Simulation summary

## MgCdSe2 (space group I-42d)
rSCAN results
remark: doubtful: it includes the strain energy of another functional's geometry
ΔE<sub>f</sub>: -1.11 eV atom⁻¹

## ScInAlN<sub>3</sub> (space group Imm2, #44)
MACE-MPA-0 (machine-learned potential) results
ΔE<sub>f</sub>: -0.88 eV atom⁻¹

## GaAl5PAs5 (space group P3m1)
PBE results
ΔE<sub>f</sub>: -0.21 eV atom⁻¹

## In<sub>2</sub>SeS (space group P-3m1, #164)
PBE+D3(BJ) results
ΔE<sub>f</sub>: -0.53 eV atom⁻¹

## MnRhGe (space group P-62m)
SevenNet-l3i5 (machine-learned potential) results
ΔE<sub>f</sub>: -0.40 eV atom⁻¹

## PtGeO<sub>2</sub> (space group P4mm, #99)
PBE results
remark: doubtful: it includes the strain energy of another functional's geometry
ΔE<sub>f</sub>: -0.40 eV atom⁻¹

## BaCd2CTe (space group P3m1)
PBE results
ΔE<sub>f</sub>: 0.03 eV atom⁻¹

## In<sub>2</sub>GaP<sub>2</sub>As (space group P3m1, #156)
PBE+D3(BJ) results
ΔE<sub>f</sub>: -0.24 eV atom⁻¹

## Ba2Na2CS (space group P-6m2)
PET-MAD-S 1.6 (machine-learned potential) results
ΔE<sub>f</sub>: -0.29 eV atom⁻¹

## TaWMo<sub>2</sub>N<sub>4</sub> (space group P3m1, #156)
PET-OMat-S (machine-learned potential) results
ΔE<sub>f</sub>: -0.58 eV atom⁻¹

## alpha-AlPO<sub>4</sub>
SevenNet-0 (machine-learned potential) results
ΔE<sub>f</sub>: -2.70 eV atom⁻¹
expt.: formation enthalpy = -1734 kJ/mol (hexagonal, 298.15 K)

## CoNi<sub>3</sub>Cu<sub>2</sub>Sn<sub>6</sub> (space group P-3m1, #164)
PBEsol results
ΔE<sub>f</sub>: -0.19 eV atom⁻¹

## L12 Fe<sub>3</sub>Al, spin-polarized, FM
PBEsol results
ΔE<sub>f</sub>: -0.18 eV atom⁻¹
expt.: Fe3Al (Fm-3m): formation enthalpy = -0.202 eV/atom (assessed experimental data)

## rhombohedral BiFeO<sub>3</sub>
PBEsol results
remark: doubtful: it includes the strain energy of another functional's geometry
ΔE<sub>f</sub>: -1.34 eV atom⁻¹

## Hf<sub>4</sub>Ni<sub>3</sub>P<sub>8</sub> (space group P-4m2, #115)
r2SCAN results
remark: doubtful: it includes the strain energy of another functional's geometry
ΔE<sub>f</sub>: -0.96 eV atom⁻¹

## ReTi₂WS₈ (space group P3m1)
PET-OMat-S (machine-learned potential) results
remark: doubtful: it includes the strain energy of another functional's geometry
ΔE<sub>f</sub>: -0.82 eV atom⁻¹